When bcc Cu is calculated with PBE+D3, the volume is 11.3 Å^3/atom. Measurements on Cu (Fm-3m) find a volume of 11.81 Å³/atom (diffraction). We ran DFT-LDA on orthorhombic Co4Ni3Cu in Pmmm, #47 (P = 4 GPa) and found that its calculated electronic band gap is 0.00 eV. When rhombohedral ScInN2 in R-3m, #166 is calculated with vdW-DF-cx, the lowest Γ-point phonon frequency excluding acoustic modes (imaginary reported as negative) is 138.6 cm⁻¹. When monoclinic Co2AgCu in P2/m, #10 (+2.25% (001) biaxial strain) is calculated with EAM (force field), the volume is 13.4 Å^3/atom.